Simulation summary

At the r²SCAN level, Ni$_{5}$GeSi (space group P6$_{3}$cm, No. 185) shows a mass density of 8.39 g/cm3, an energy above the convex hull of competing phases of 19 meV per atom, an E$_{coh}$ per atom of 4.88 eV atom⁻¹ and a D(E$_{F}$) of 0.53 per eV per atom.
According to the study of a defect (r²SCAN+rVV10, against HSE06's band edges), a Co interstitial in AgIn$_{3}$As$_{2}$Te$_{2}$ (space group P$\bar{4}$m2, No. 115) has a formation energy of the defect with the Fermi level at mid-gap, under growth conditions that favour it of 1.88 eV and an interstitial E$_{f}$ at E$_{F}$ = E$_{g}$/2 (elemental chemical potential) of 1.46 eV.
At the a fit to the RPA's screening (on r²SCAN's bands) level, ScGaO3 (space group C2/m) shows a screening wave vector of 1.44 Å⁻¹.
At the r²SCAN level, RuRh$_{2}$ (space group I4/mmm, No. 139) shows a shear modulus of elasticity of 184 GPa and a Young modulus of 457 GPa.
At the r²SCAN level, Pb$_{2}$IrO$_{6}$ (space group P4$_{2}$/mnm, No. 136) (remark: the magnetic order is undecided) shows a largest atom-resolved magnetic moment of 0.51 Bohr magnetons, a magnetization of 0.11 T, an absolute DOS spin polarization at E$_{F}$ of 59 % and an E(lowest non-FM order) − E(FM) of 4 meV per magnetic atom.
According to r²SCAN, Ruddlesden-Popper Sr2HfO4 (space group I4/mmm) has a shear modulus of elasticity of 77 GPa and a Young modulus of 195 GPa.
According to r²SCAN, spinel cadmium indium sulfide has a shear modulus of elasticity of 24 GPa and a Young modulus of 66 GPa.
According to r²SCAN, Cu$_{2}$B$_{2}$Se$_{3}$S (space group C2, No. 5) has a shear modulus of elasticity of 57 GPa and a Young modulus of 144 GPa.
At the r²SCAN+U (on a learned potential's structures, which DFT didn't relax again where its forces were small, with any size correction from that potential's own relaxations) level, ZnNi4O5 (space group C2/m) (remark: here with no correction for the supercell's size) shows a V_O hopping barrier E$_{mig}$ for the easiest percolating pathway of 2.12 eV.
At the r²SCAN level, the Hf$_{4}$C$_{3}$N(01$\bar{1}$8) surface (space group R$\bar{3}$m, No. 166) shows a γ$_{surf}$ of 1.82 J/m2.
As measured, CaTe (Fm-3m) has an electron affinity of 3.53 eV (temperature dependence of conductivity and thermionic emission). According to r²SCAN+rVV10, the (100) surface of rock-salt CaTe (space group Fm-3m) has an EA (semi-local DFT) of 3.04 eV and a semilocal IP of 4.77 eV.
According to r²SCANh, Sr$_{16}$Ge$_{7}$O$_{28}$(PO$_{4}$) (space group P1, No. 1) has a calculated energy gap of 0.00 eV.
At the r²SCAN level, the (10-14) surface of ZrTaC2 (space group R-3m) (remark: on (10−14), O next to Zr, H to C) shows a dissociative chemisorption energy of H$_{2}$O with fragments on neighbouring sites at the r²SCAN level of -1.00 eV.
According to r²SCAN, a He interstitial in CuGa$_{5}$O$_{8}$ (space group F$\bar{4}$3m, No. 216) has a binding energy for single-He insertion of -1.39 eV, a relaxation volume Ω$_{rel}$ of an interstitial helium atom of 3.3 Å³ and a total magnetic moment of the cell with one extra He atom relative to the pristine cell of 0.12 Bohr magnetons.
At the r²SCAN level, interstitial N in Cu3Si (space group P63/mmc) shows a binding energy for single-N insertion of -1.84 eV, a relaxation volume Ω$_{rel}$ of an interstitial nitrogen atom of 11.9 Å³ and a total magnetic moment of the cell with one extra N atom relative to the pristine cell of 0.00 Bohr magnetons.
According to r²SCAN+rVV10, Y$_{2}$Te$_{5}$ (space group Cmcm, No. 63) has an atomic volume of 29.7 Å³/atom.
At the r²SCAN+rVV10 level, Ni8Zn (space group I4/mmm) shows a mass density of 9.32 g/cm3, an energy above the convex hull of competing phases of 22 meV per atom, an E$_{coh}$ per atom of 4.59 eV atom⁻¹ and a D(E$_{F}$) of 1.09 per eV per atom.
At the r²SCAN level, TcAl15C8 (space group P3m1) shows a formation energy from the elements of 0.05 eV atom⁻¹.
According to RPA, on RPBE's structures, the HfNiGa(0001) surface (space group P$\bar{6}$2m, No. 189) has a ΔE$_{ads}$ of CO at the RPA level of -2.83 eV.
According to r²SCAN+rVV10, LaPdSb$_{2}$ (space group P4/nmm, No. 129) has an atomic volume of 25.6 Å³/atom.
At the r²SCANh level, BaAu$_{2}$SiSe$_{4}$ (space group C222$_{1}$, No. 20) shows a calculated minimum vertical gap between the valence and conduction bands of 2.22 eV, a calculated band gap with SOC of 1.78 eV, a mass density of 6.60 g/cm3 and an energy above the convex hull of competing phases of -5 meV per atom.
According to r²SCAN, Li$_{2}$MgIn (space group Fm$\bar{3}$m, No. 225) has a formation energy from the elements of -0.27 eV atom⁻¹.
At the r²SCAN, for its lowest face level, BaBe2N2 (space group I4/mcm) shows a surface formation energy per unit area of 0.84 J/m2 and an E$_{vac}$ − E$_{VBM}$ for this surface of 1.23 eV.
According to GW (G0W0@r²SCAN), lithium zinc germanate (space group Pc, No. 7) (start: r²SCAN) has a calculated energy gap of 6.19 eV.